* NiTe (nickel(II) telluride) in R-3m, rhombohedral: LDA volume 19.9 Å³ per atom; vs observed: NiTe (P63/mmc): volume = 18.15 Å³/atom (diffraction)
* Bi3Sb2S in P-3m1: PBEsol density of states within about 0.2 eV of the Fermi level 0.545 states/eV per atom, shear modulus (Hill average) 18.54 GPa, Young's modulus (Hill average) 50.53 GPa, elastic constant C11 93.56 GPa, elastic constant C12 52.66 GPa, elastic constant C13 50.00 GPa
* CsScCdF6 in P312: PET-MAD-S 1.6 (machine-learned potential) shear modulus (Hill average) 10.20 GPa, Young's modulus (Hill average) 27.58 GPa, elastic constant C11 58.31 GPa, elastic constant C12 38.56 GPa, elastic constant C13 19.41 GPa, elastic constant C33 32.10 GPa
* Li2BaAsP in I4mm, tetragonal: PET-MAD-S 1.6 (machine-learned potential) formation energy -1.04 eV per atom
* ScZrRuAu in P4mm, tetragonal, lattice fixed to that of ScZrRuRh: HSE06 density of states within about 0.2 eV of the Fermi level 0.470 states/eV per atom
* TaRhRuCu in F-43m, cubic: PBEsol volume 14.0 Å³ per atom
* La6Sn2ON in Fm-3m, cubic: SevenNet-l3i5 (machine-learned potential) bulk modulus 64 GPa
* B2 NiMn, +3% [001] uniaxial strain: MEAM (force field) (remark: without LO-TO splitting) highest zone-center phonon 329 cm⁻¹